DFT results

In2SeS in P-6m2, under +0.8% of biaxial strain in the (0001) plane; hybrid DFT (HSE06); calculated largest eigenvalue gap in the neighborhood of the Fermi level: 1.199 eV; calculated HOMO-LUMO gap: 1.199 eV
wurtzite BeO in P63mc, Li substituting for Be, under +2.4% of biaxial strain in the (0001) plane, 4.17% Li; DFT-PBEsol; calculated largest eigenvalue gap in the neighborhood of the Fermi level: 6.777 eV; calculated HOMO-LUMO gap: 0.000 eV [observed: undoped BeO (wurtzite, P63mc): band gap 10.6 eV]
barium tin titanium oxide (Ba$_2$SnTiO$_6$) in Amm2, $\mathrm{Ti_{i}}^{0}$ center, periodic cell with 30 atoms; r²SCAN0 (remark: doubtful); calculated largest eigenvalue gap in the neighborhood of the Fermi level: 2.148 eV
Ge3N4 in I-43d; PBE0; calculated largest eigenvalue gap in the neighborhood of the Fermi level: 4.188 eV; calculated HOMO-LUMO gap: 4.188 eV
ordered Ga$_{0.5}$Al$_{0.5}$N in C222, $\mathrm{Ga_{Al}}^{0}$ center, -1.5% biaxial strain in the (110) plane (cubic {100}), 32-atom supercell; DFT-PBE; calculated largest eigenvalue gap in the neighborhood of the Fermi level: 2.883 eV; calculated HOMO-LUMO gap: 2.883 eV
ordered W$_{0.5}$Mo$_{0.5}$S$_2$ in P-6m2, $\mathrm{Cl_{S}}$ center (next to 3 Mo), doped with 6.25% chlorine; r²SCAN+D3(BJ); calculated largest eigenvalue gap in the neighborhood of the Fermi level: 0.610 eV; calculated HOMO-LUMO gap: 0.000 eV [observed: undoped W0.5Mo0.5S2 (alloy, P63/mmc): band gap 1.4 eV (photoluminescence at ambient conditions)]
ordered PbZr$_{0.6}$Ti$_{0.4}$O$_3$ in Cm, $\mathrm{Ga_{Pb}}$ center (site 3 of 5), substituted fraction x = 1/5; r²SCANh (remark: doubtful); calculated largest eigenvalue gap in the neighborhood of the Fermi level: 1.666 eV
Ga$_2$Al$_2$SiO$_8$ in C2/m, $\mathrm{V_{O}}^{0}$ center (next to 1 Al and 2 Si), periodic cell with 39 atoms; DFT-PBEsol; calculated largest eigenvalue gap in the neighborhood of the Fermi level: 2.558 eV; calculated HOMO-LUMO gap: 2.558 eV